First-principles data

PBE predicts that Ge3Sn3N8 (space group Cc) has an E<sub>f</sub> of 0.20 eV per atom.
MACE-MPA-0 (machine-learned potential) gives MgZn<sub>2</sub>O<sub>3</sub> (space group Imm2) an E<sub>f</sub> of -1.97 eV per atom.
PBEsol gives Ba2CrNiO6 (space group P4/mmm) (remark: doubtful: it includes the strain energy of another functional's geometry) an E<sub>f</sub> of -2.00 eV per atom.
LDA predicts that CuTaO<sub>3</sub> (space group R-3c) has an E<sub>f</sub> of -2.43 eV per atom.
PBE predicts that Sn<sub>2</sub>SbNbO<sub>6</sub> (space group Pmm2) (remark: doubtful: it includes the strain energy of another functional's geometry) has an E<sub>f</sub> of -1.39 eV per atom.
PBEsol predicts that ordered NiGe<sub>0.25</sub>Si<sub>0.75</sub> (space group Pm) has an E<sub>f</sub> of -0.53 eV per atom.
PBEsol gives alpha-Pb3V2O8 (space group C2) an E<sub>f</sub> of -1.96 eV per atom. In the lab, Pb3V2O8 (P21/c) shows a formation enthalpy of -2374 kJ/mol (298 K).
r2SCAN predicts that ordered Mg<sub>0.5</sub>Zn<sub>0.5</sub>S<sub>0.5</sub>Se<sub>0.5</sub> (space group P3m1) has an E<sub>f</sub> of -1.18 eV per atom.
r2SCAN predicts that Ga2AlPAs2 (space group P3m1) (remark: doubtful: it includes the strain energy of another functional's geometry) has an E<sub>f</sub> of -0.53 eV per atom.
PBEsol predicts that TiMn2 (space group P63/mmc) has an E<sub>f</sub> of -0.33 eV per atom. In the lab, it shows a formation enthalpy of -87 kJ/mol (give or take 0.023, at 298 K, by drop calorimetry).
PBE predicts that BaPbTi<sub>2</sub>O<sub>6</sub> (space group Amm2) has an E<sub>f</sub> of -2.83 eV per atom.
PBEsol gives ThCr2B6 (space group Immm) an E<sub>f</sub> of -0.65 eV per atom.
RPBE predicts that MnRhNiSn (space group F-43m) has an E<sub>f</sub> of -0.28 eV per atom.
PBE predicts that CdFeO<sub>2</sub> (space group Pmmm) has an E<sub>f</sub> of -0.78 eV per atom.
WC predicts that ZrNb<sub>3</sub>O<sub>8</sub> (space group Pmmm) (remark: doubtful: it includes the strain energy of another functional's geometry) has an E<sub>f</sub> of -2.85 eV per atom.
optB88-vdW predicts that AlBa₄ScSe₁₀Y₂ (space group Cm, no. 8) (remark: doubtful: it includes the strain energy of another functional's geometry) has an E<sub>f</sub> of -2.06 eV per atom.
LDA predicts that ordered In<sub>0.8</sub>Al<sub>0.2</sub>P (space group I-4) (remark: doubtful: it includes the strain energy of another functional's geometry) has an E<sub>f</sub> of -0.28 eV per atom.
r2SCAN predicts that Sc<sub>2</sub>In (space group P6<sub>3</sub>/mmc) has an E<sub>f</sub> of -0.48 eV per atom.
r2SCAN+D3(BJ) gives Ta<sub>2</sub>VMoS<sub>8</sub> (space group Pmm2) an E<sub>f</sub> of -1.13 eV per atom.
LDA gives AuInSe2 (space group I4/mcm) an E<sub>f</sub> of 0.06 eV per atom.
PET-OMat-S (machine-learned potential) gives SnCd<sub>3</sub>Se<sub>2</sub>Te<sub>2</sub> (space group P4mm) (remark: doubtful: it includes the strain energy of another functional's geometry) an E<sub>f</sub> of -0.36 eV per atom.
MACE-MPA-0 (machine-learned potential) predicts that an atomically thin sheet of Bi<sub>4</sub>Sb<sub>2</sub>S<sub>9</sub> has an E<sub>f</sub> of -0.32 eV per atom.
PBEsol gives MgB2ZrO6 (space group R-3) an E<sub>f</sub> of -2.89 eV per atom.
r2SCAN+rVV10 predicts that SnPb (space group Fm-3m) has an E<sub>f</sub> of 0.15 eV per atom.